Computed values

1. LiBC2O6 (I-42d): DFT-HSE06 calculated band gap 7.1 eV
2. Pr2SnS5 (Pbam): DFT-PBE energy of formation -1.4 eV per atom
3. LiLu4RhSi4 (P2_1/m): DFT-r2SCAN net moment 0.1 μB per atom
4. KGdS2 (R-3m): DFT-PBE volume 27 Å³ per atom [lab value: volume 26.20 Å³/atom (303 K, diffraction)]
5. Rh2TaSbO8 (Imm2): DFT-HSE06 calculated least direct gap 2.55 eV
6. HoPtSi (Pnma): DFT-PBE energy of formation -1.2 eV per atom
7. Zr3B2 (P6_3/mmc): DFT-r2SCAN energy of formation -0.6 eV per atom
8. Fe3CoB4 (Pmm2): DFT-r2SCAN density 7.06 g/cm³, energy above competing phases 15 meV/atom, cohesive energy 5.69 eV/atom, states at Fermi level 0.44 per eV per atom
9. K2NaIF2 (P2_1/m): DFT-r2SCAN density 2.84 g/cm³, energy above competing phases 88 meV/atom, cohesive energy 3.41 eV/atom
10. Sr2Sb2O2S3 (C2/c): DFT-r2SCAN energy of formation -1.7 eV per atom
11. Na5Mn4O10 (P1): r2SCAN+U largest atomic moment 3.25 μB, magnetisation 0.00 T, lead of parallel spins over the best other order -8 meV per magnetic atom
12. MnFe4Al2Si (P4/mmm): DFT-PBEsol net moment 0.0 μB per atom
13. Os3Ir2Cu3 (P-6m2): DFT-r2SCAN energy above competing phases 44 meV/atom, states at Fermi level 0.68 per eV per atom
14. WIrB (Pnma): DFT-r2SCAN bulk modulus 355 GPa
15. CsBa2InPa2O9 (P-3m1), temperature: 300: self-consistent phonons (a learned potential corrected by r2SCAN, on DFT's structure as the potential relaxed it when warm) lowest static frequency in the superlattice at 300 K by SCPH in a potential corrected to r2SCAN 39 cm⁻¹, static frequency of the softest mode that doubles the cell at 300 K by SCPH in a potential corrected to r2SCAN 39 cm⁻¹, static frequency of the lowest optical mode at Γ at 300 K by SCPH in a potential corrected to r2SCAN 67 cm⁻¹, static frequency of the lowest optical mode at Γ, if it's polar, at 300 K by SCPH in a potential corrected to r2SCAN 67 cm⁻¹, anharmonicity σ at 300 K by SCPH in a potential corrected to r2SCAN 0.22, volume at 300 K by SCPH in a potential corrected to r2SCAN 16.76 Å³ per atom
16. Fe2(PO4)Cl (Fddd): r2SCAN+U largest atomic moment 3.45 μB, magnetisation 0.00 T, lead of parallel spins over the best other order -23 meV per magnetic atom
17. (SBrF2)(BF4) (Pnma): r2SCAN+D4 density 2.71 g/cm³, energy above competing phases 34 meV/atom
18. Rb2NaBiF6 (Fm-3m): DD-r2SCANH with spin-orbit coupling excess of the least direct gap over the band gap by DD-r2SCANH 0.21 eV
19. FeSc3O6 (R32): r2SCAN+U volume 11 Å³ per atom
20. Ra2BiScO6 (Fm-3m): DFT-HSE06 calculated least direct gap 3.15 eV
21. CsAsTeO6 (Imma): DFT-r2SCAN energy of formation -1.4 eV per atom
22. RbSn3As3 (Cmc2_1): DFT-r2SCAN density 4.87 g/cm³, energy above competing phases -55 meV/atom, cohesive energy 3.05 eV/atom
23. CaCu5-type YCo5, transition: Curie: PBE force theorem, mean field mean-field Curie temperature by the force theorem 1288 K
24. WOsIr (Pnma): DFT-r2SCAN density 21.45 g/cm³, energy above competing phases 84 meV/atom, cohesive energy 7.90 eV/atom, states at Fermi level 0.68 per eV per atom